Computed values

ScTiN2 in I41/amd
functional: DFT (r2SCAN)
ΔEf: -2.04 eV/atom

triclinic Li₂Hg₂GeTe₅ in P1
functional: r2SCAN with spin-orbit coupling
Eg (r2SCAN+SOC): 0.77 eV

tetragonal aurous chloride in I4₁/amd
functional: r2SCAN, averaged at 300 K
⟨mh*⟩: 0.60 m_e

Th3C2N in P-3m1
functional: DFT (PBEsol)
ρ(300 K): 46.4 μΩ-cm

Li2Hg2Al in R-3m
functional: DFT (r2SCAN)
crystal density: 8.16 g/cm3
formation energy ΔEcp relative to the most competing phases: 57 meV atom⁻¹
atomization energy per atom: 1.78 eV/atom
total DOS at the Fermi energy: 0.21 per eV per atom

cubic Nb₆RuPd in Pm3̄
functional: DFT-LDA
crystal density: 9.67 g/cm3
total DOS at the Fermi energy: 0.89 per eV per atom

monoclinic zirconium chloride in P2₁/c
functional: r2SCAN+D4
V/N: 26.8 Å³ per atom
measured: ZrCl4 (P2/c): volume = 27.82 Å³/atom (diffraction)

hexagonal BaPtSb in P6̄m2, element: Sb
functional: PET-OMAD, harmonic (on a structure that the potential relaxed and DFT didn't)
wavenumber of the lowest-lying q = 0 optical phonon computed with an ML potential (negative for an unstable mode): 41 1/cm
maximum phonon frequency at Γ from a machine-learned interatomic potential (no NAC): 178 1/cm
minimum phonon frequency over cell-doubling q-points with a machine-learned interatomic potential (negative values denote imaginary frequencies): 41 1/cm
largest imaginary phonon frequency from a machine-learning potential (given as negative, 0 if none): 0 1/cm
upper limit of the phonon spectrum predicted by an ML potential: 181 1/cm
MLIP-predicted mean phonon wavenumber: 91 1/cm

tetragonal ZrBi₂ in I4/mcm
functional: DFT (r2SCAN)
ΔEf: -0.34 eV/atom

hexagonal CsZn₄SnAs₂ in P6̄m2
functional: DFT (r2SCAN)
magnetic moment per atom: 0.00 μ_B/atom

orthorhombic Cu₅Te₂Br in P2₁2₁2₁
functional: a learned potential, Reuss's bound at 300 K, on a structure that the potential relaxed and DFT didn't
Reuss bulk modulus at 300 K from a machine-learning interatomic potential: 55.7 GPa

tetragonal PtCuBe₂ in I4/mmm
functional: isotropic Eliashberg theory in r2SCAN
isotropic Eliashberg Tc: 1.7 K

rhombohedral thallium(I) hexafluoroantimonate in R3̄
functional: r2SCAN+rVV10
magnetic moment per atom: 0.00 μ_B/atom

rhombohedral NaGe₂As₂ in R3̄m
functional: r2SCAN+rVV10
V/N: 21.7 Å³ per atom

tetragonal SrAg₂GeS₄ in I4̄2m
functional: r2SCAN with independent particles and r2SCAN's gap
ion-clamped dielectric constant within the independent-particle approximation (IPA): 6.52
polarization-dependent absorption edge shift: 0.02 eV

trigonal Ta₂CSe₂ in P3̄m1
functional: DFT (r2SCAN)
calculated energy band gap: 0.00 eV